Computed values

VCo2Pb in No. 225
functional: DFT (PBE)
net spin moment: 0.8 Bohr magnetons per atom

Pd2Fe3 in R-3m
functional: DFT (PBE)
net spin moment: 1.8 Bohr magnetons per atom

GaVTe4 in No. 187
functional: r2SCAN meta-GGA
remark: doubtful: the cell's symmetry or starting geometry may have kept it from a lower structure
net spin moment: 0.2 Bohr magnetons per atom

Lu4Fe3C6 in No. 166
functional: DFT (PBE)
net spin moment: 0.5 Bohr magnetons per atom

orthorhombic PVO4 in No. 63, ε = -3.6% along [100], all other strain components zero
functional: PW91
remark: not the ground state
net spin moment: 0.3 Bohr magnetons per atom

Ba2MnCdO4 in No. 123, +2.4% (001) biaxial strain
functional: DFT (PBE)
net spin moment: 0.0 Bohr magnetons per atom

BaNi2P2O8 in R-3
functional: revPBE
net spin moment: 0.0 Bohr magnetons per atom

NbVSi4 in P2
functional: DFT (PBE)
net spin moment: 0.0 Bohr magnetons per atom

MnCu2Nb2O8 in No. 15
functional: r2SCAN meta-GGA
net spin moment: 0.2 Bohr magnetons per atom

FeCoPd in No. 156
functional: RPBE
net spin moment: 1.6 Bohr magnetons per atom

SrCo2O3 in Cmmm, -0.8% biaxial strain in the (010) plane
functional: DFT (PBE)
net spin moment: 0.5 Bohr magnetons per atom

BaV4Ag3O12 in Im-3
functional: PBE+U
net spin moment: 0.1 Bohr magnetons per atom

RbFeF4 in P4/mmm
functional: PBEsol+U
net spin moment: 0.0 Bohr magnetons per atom

MnRhNiSn in No. 216
functional: rSCAN
net spin moment: 1.2 Bohr magnetons per atom
experiment: MnRhNiSn (L2_1 Heusler, Fm-3m): saturation moment per atom = 1.01 μB

Fe3Ni2 in No. 123, +0.75% (100) biaxial strain
functional: DFT (PBE)
net spin moment: 1.8 Bohr magnetons per atom
experiment: unstrained Fe0.6Ni0.4 (alloy, Fm-3m): saturation moment per atom = 1.78 μB (magnetisation)

FeCoNi in No. 156, -1% [0001] uniaxial strain
functional: DFT-LDA
net spin moment: 1.5 Bohr magnetons per atom
experiment: unstrained Fe0.3333Co0.3333Ni0.3333 (alloy, Fm-3m): saturation moment per atom = 1.7 μB (5 K, SQUID magnetometry)